First-principles data

Compound	Space group	Case	expt.	Functional	Remark	Result
Nb3YS6	P6322	-	-	HSE	-	calculated least direct gap 1.58 eV
ZrV2O7 (zirconium pyrovanadate)	Pa-3	-	-	DD-RSH-CAM with spin-orbit coupling	-	calculated excess of the least direct gap over the band gap by DD-RSH-CAM 0.02 eV
ReWNb2	Fm-3m	-	-	r²SCAN	-	density 13.98 g/cm³; energy above competing phases 20 meV/atom; cohesive energy 7.25 eV/atom; states at Fermi level 0.46 per eV per atom
Al3Sb4	R3m	carriers: holes, per-atom: 0.1	-	r²SCAN	-	superconducting temperature with 0.1 holes per atom in r2SCAN 0.3 K; superconducting temperature by anisotropic theory with 0.1 holes per atom in r2SCAN 0.3 K; electron-phonon coupling λ with 0.1 holes per atom in r2SCAN 0.38; logarithmic mean energy of the phonons that couple with 0.1 holes per atom in r2SCAN 11.2 meV
NiRaO3	Imma	-	-	HSE	-	formation energy -1.6 eV per atom
Tb2GeH3	Cmcm	-	-	r²SCAN	-	resistivity at 300 K of a square wire 8 nm wide in r2SCAN 29.2 μΩ cm
La2SbTe	R-3m	-	-	r2SCAN+rVV10	-	formation energy -1.7 eV per atom
WTa2CN2	P3m1	-	-	r2SCAN, with independent particles	-	film's extinction coefficient k at 365 nm 1.91; film's refractive index n at 365 nm 4.03
Sn5CdRh4NbSc4Li5	I-4	-	-	r2SCANh	without LO-TO splitting	highest zone-center phonon frequency 404 cm⁻¹
alpha-lithium metagallate	-	-	LiGaO2 (Pna21): band gap = 5.6 eV (powder, optical band gap); LiGaO2 (orthorhombic, Pna21): density = 4.175 g/cm³	r2SCANh	-	calculated least direct gap 6.10 eV; density 5.18 g/cm³; energy above competing phases 38 meV/atom
Ga8CoZr2	P4/mmm	-	-	r²SCAN	-	volume 16 Å³ per atom
CuCsTeS3	P213	-	-	an optimally tuned hybrid (PBE-based)	-	tuned share of exact exchange at short range 27.4 %; spread of the Wannier function that it's tuned on 2.44 Å²
Lu2O3	Pbcn	(100) surface	-	r²SCAN	-	surface energy 1.4 J/m²
Sm9Ga4	I4/m	-	-	r²SCAN	-	shear modulus 26 GPa; Young's modulus 66 GPa
VTiB2	Amm2	-	-	r²SCAN	-	shear modulus 215 GPa; Young's modulus 500 GPa
MgGe2O5	Pmma	-	-	HSE	-	calculated least direct gap 4.88 eV; density 4.07 g/cm³; energy above competing phases 22 meV/atom
KNa3N12	P422	-	-	r²SCAN	-	shear modulus 15 GPa; Young's modulus 40 GPa
Y3AlO6	Cmc21	-	-	r2SCAN, Reuss's bound at 300 K	-	Reuss bulk modulus at 300 K by r2SCAN 144.3 GPa
ScMo2	P63/mmc	-	-	linear response in r2SCAN	-	electron-phonon coupling λ 0.73
RuAsP	Pmn21	-	-	HSE	-	calculated least direct gap 1.68 eV
Pd6K7Se12I	R3m	temperature: 300	-	r²SCAN	-	lattice thermal conductivity in its best direction at 300 K by the Boltzmann equation in r2SCAN 0.59 W/(m K); mean lattice thermal conductivity with one isotope of each element at 300 K by the Boltzmann equation in r2SCAN 0.58 W/(m K); share of the heat-carrying phonons' scattering that is by four-phonon collisions at 300 K by the Boltzmann equation in r2SCAN 12.3 %; free path beyond which half of the heat is carried at 300 K by the Boltzmann equation in r2SCAN 19.8 nm; lattice thermal conductivity along a at 300 K by the Boltzmann equation in r2SCAN 0.59 W/(m K); lattice thermal conductivity along b at 300 K by the Boltzmann equation in r2SCAN 0.59 W/(m K)
Ni12Al7	R-3	-	-	r²SCAN	-	net magnetic moment 0.0 μB per atom
GaCd2AgTe4	I-42m	-	-	HSE	-	calculated least direct gap 1.41 eV
CaNaKSiS4	P21	temperature: 300	-	Boltzmann equation in the hybrid HSE06	-	mean lattice thermal conductivity at 300 K by the Boltzmann equation in HSE06 0.64 W/(m K); lattice thermal conductivity in its worst direction at 300 K by the Boltzmann equation in HSE06 0.46 W/(m K); ratio of the best direction's lattice thermal conductivity to the worst's at 300 K by the Boltzmann equation in HSE06 1.77; mean width of the phonons, as a share of their frequency, at 300 K by the Boltzmann equation in HSE06 5.97 %; share of the lattice thermal conductivity that is tunnelling between modes at 300 K by the Boltzmann equation in HSE06 52.42 %